Simulation summary

Task: estimate the r2SCAN result for CrTa4ZrB6 (space group P2/m).
Answer: volume 12 Å³ per atom

Q: What does GFN1-xTB (tight binding) give for WZrSe4 (space group Cmm2) (remark: doubtful: it relaxed to a cell whose proportions differ from the given one's by over 8%)?
A: The volume is 21 Å³ per atom.

Task: estimate the r2SCANh result for LiNbRuPb (space group F-43m).
Answer: calculated band gap 1.2 eV

Task: estimate the PBEsol result for Ca2CrO4 (space group I4/mmm).
Answer: volume 11 Å³ per atom

Q: What does MACE-MPA-0 (machine-learned potential) give for CeIrCoSi2 (space group I-4m2)?
A: The lowest zone-center optical phonon frequency (negative if imaginary) is 113.7 1/cm.

Q: What does HSE06 give for Sr2AlNbO6 (space group Fm-3m) (+2.25% biaxial strain in the (111) plane) (remark: doubtful: the result may have an error that comes from the set-up or the analysis)?
A: The CBM effective mass is 0.90 m_0.

Task: estimate the PET-OMAD-S (machine-learned potential) result for Mg2AgAlTe4 (space group I-42m) (-1.5% biaxial strain parallel to (100), zero out-of-plane strain).
Answer: strain energy 3.916 meV/atom and average in-plane stress (σxx + σyy)/2 (tensile > 0) -1.375 GPa

Q: What does GW (G0W0@r2SCAN) give for CSe2 (space group P42/mnm) (started as P41212)?
A: The calculated band gap is 4.8 eV.

Q: What does HISS give for C3H6N8 (space group P-1)?
A: The CBM effective mass is 3.59 m_0.

Q: What does PET-MAD-S 1.6 (machine-learned potential) give for Al5N2PAs2 (space group Imm2)?
A: The incompressibility is 104 GPa.

Q: What does HSE06 give for B4P3Bi (space group I-42m)?
A: The CBM effective mass is 0.22 m_0.

Task: estimate the r2SCAN result for CoNi3Se4 (space group P-43m) (-0.5% biaxial strain in the (110) plane).
Answer: volume 19 Å³ per atom

Q: What does HISS give for HfMnAu6 (space group C2/m) (+2.4% [010] uniaxial strain)?
A: The magnetic moment per atom is 0.6 Bohr magnetons per atom.

Q: What does r2SCAN give for Sc2MnS (space group Cmcm)?
A: The crystallographic density Dx is 4.146 g cm⁻³, the average distance from each atom to its closest neighbor is 2.489 Å, the a is 3.916 Å, the b is 20.62 Å, the cell parameter along the c axis is 3.509 Å and the ⟨dNN⟩ (Mn site, 9-fold coordination) is 2.661 Å.

Q: What does HISS give for BaPbO2 (space group P4/mmm)?
A: The ΘD (elastic) is 285.6 K.

Q: What does HSE06 give for magnesium orthogermanate (space group Fd-3m) (at 10 GPa)?
A: The calculated Eg^dir is 5.704 eV and the orientationally averaged effective hole mass (harmonic average) is 0.924 m_0.
Measurements on Mg2GeO4 (spinel, Fd-3m) find an optical gap of 5.1 eV (film, spectroscopic ellipsometry).

Q: What does MGGAC give for Cs2RbAgF6 (space group Fm-3m) (lattice parameters set to Cs2RbCuF6 values) (remark: doubtful: a missing or small moment may come from starting with too little spin, or none)?
A: The calculated band gap is 0.0 eV.

Task: estimate the HSE06 result for cubic indium nitride (at 10 GPa).
Answer: calculated Eg^dir 0.758 eV
In the lab, InN (zincblende, F-43m) at ambient pressure shows a band gap of 0.61 eV (direct).

Task: estimate the MACE-MPA-0 (machine-learned potential) result for AuAgCu2In (space group R3m).
Answer: incompressibility 82 GPa

Q: What does BEEF-vdW give for Sn2LaPt (space group Cmcm)?
A: The density of states within about 0.2 eV of the Fermi energy is 0.424 states/eV per atom.

Task: estimate the PET-OMat-S (machine-learned potential) result for GeSi5 (space group R32).
Answer: Voigt–Reuss–Hill shear modulus 57.80 GPa, E_VRH 139.4 GPa, C11 161.0 GPa, C12 44.29 GPa, C13 29.40 GPa and C33 183.9 GPa

Q: What does PBEsol give for silver gallium sulfide (space group R-3m)?
A: The volume is 20 Å³ per atom.
In the lab, AgGaS2 (I-42d) shows a volume of 21.15 Å³/atom (diffraction).

Task: estimate the LDA result for CaMg2Ru (space group Cmcm) (remark: doubtful: it includes the strain energy of another functional's geometry).
Answer: formation energy per atom 0.0 eV/atom

Q: What does PBEsol+DMFT give for iron(III) sulfide (space group R-3c)?
A: The calculated band gap is 0.0 eV.

Q: What does PET-OMat-S (machine-learned potential) give for Ru2PdNiSiGe3 (space group P1) (P1 order with 50% unlike pairs)?
A: The Voigt–Reuss–Hill shear modulus is 63.70 GPa, the E_VRH is 167.9 GPa, the ω_max(Γ) of the simulation cell is 353.5 1/cm, the relative energy vs. Cm ordering is -2.064 meV/atom, the Poisson's ratio from the Hill-averaged bulk and shear moduli is 0.318 and the vL (polycrystal) is 5.258 km s⁻¹.

Task: estimate the vdW-DF-cx result for Ag3BiSe4 (space group I-42m) (-2.4% isotropic strain within the (001) plane).
Answer: volume 28 Å³ per atom

Q: What does PET-OMat-S (machine-learned potential) give for Al3NiPt (space group P3m1)?
A: The C44 is 78.97 GPa, the Poisson's ratio from the Hill-averaged bulk and shear moduli is 0.269, the vL (polycrystal) is 5.726 km s⁻¹, the transverse elastic wave velocity in the polycrystal is 3.217 km s⁻¹ and the ΘD (elastic) is 431.2 K.

Q: What does PBEsol give for La3Cu2Ge4 (space group C2/m) (-1.2% [100] uniaxial strain)?
A: The density of states within about 0.2 eV of the Fermi energy is 0.431 states/eV per atom, the strain energy is 1.460 meV/atom and the uniaxial stress σ (positive in tension) is -1.565 GPa.

Task: estimate the PBEsol result for scandium tantalate (space group P21) ([100], [010] shear strain component = +3%).
Answer: strain energy 4.401 meV/atom and shear stress τ 4.351 GPa

Task: estimate the HSE06+D3 result for C4H6N6O3 (space group C2/c) (at 1 GPa).
Answer: maximum distance from C to its first-shell neighbors 1.465 Å and relative change in volume ΔV/V0 -6.254 %

Q: What does r2SCAN+SOC give for Rh5TlAl4 (space group P4/mmm)?
A: The calculated band gap is 0.0 eV.

Q: What does r2SCAN give for Zr2PtPd (space group P21/m) (on the lattice of Zr2PtNi) (remark: doubtful)?
A: The density of states within about 0.2 eV of the Fermi energy is 0.422 states/eV per atom.